formula; symmetry; case; measured; theory; remark; result
tetragonal CrBr2 (chromous bromide); P42/mnm; -; -; vdW-DF-C09; -; magnetization M 1.33 μB/atom
Al2SeS; -; sheet, -0.75% biaxial strain in its plane; -; DFT (PBEsol); doubtful; ionization energy 6.13 eV
trigonal ScGe2SbSe5; P3m1; -; -; HSE06 hybrid DFT; -; computed minimum direct energy gap 0.987 eV
trigonal Pt2Ni3Ge2Si3; P3m1; -; -; SevenNet-0 (machine-learned potential); -; volume 15.3 Å³/atom
GeSb2SeTe3; -; two-dimensional crystal, -1% uniaxial strain along the shortest lattice vector; -; DFT-LDA; doubtful: the k-points may have missed a band edge, or a crossing of bands; ionization energy 5.20 eV
Sc2CS; P3m1; -0.75% biaxial strain in the (0001) plane; -; PET-OMat-S (machine-learned potential); -; volume 20.0 Å³/atom
zinc-blende cadmium(II) selenide; -; at 4 GPa; CdSe (zincblende, F-43m) at ambient pressure: zone-centre TO phonon = 169 cm⁻¹ (300 K); r2SCAN meta-GGA; without LO-TO splitting; maximum zone-center phonon frequency (no LO-TO splitting) 183 1/cm
tetragonal YBaCuFeO5; P4mm; -; -; DFT (PBE); -; volume 13.2 Å³/atom
cubic strontium disilicide; -; -; volume = 23.26 Å³/atom (diffraction); PET-OMat-S (machine-learned potential); -; volume 23.5 Å³/atom
rhombohedral GeGa2Te4; R-3m; in the unit cell of GeSb2Te4; -; HSE06 hybrid DFT; -; computed band gap 0.00 eV
rhombohedral KLuS2 (potassium lutetium sulfide); R-3m; -1.5% (10-10) biaxial strain; unstrained KLuS2 (R-3m): volume = 24.61 Å³/atom (301 K, diffraction); PBEsol+D3(BJ); -; volume 22.4 Å³/atom
orthorhombic Ga3AsSb2; Imm2; +1.6% (001) biaxial strain; -; MACE-MPA-0 (machine-learned potential); -; volume 28.1 Å³/atom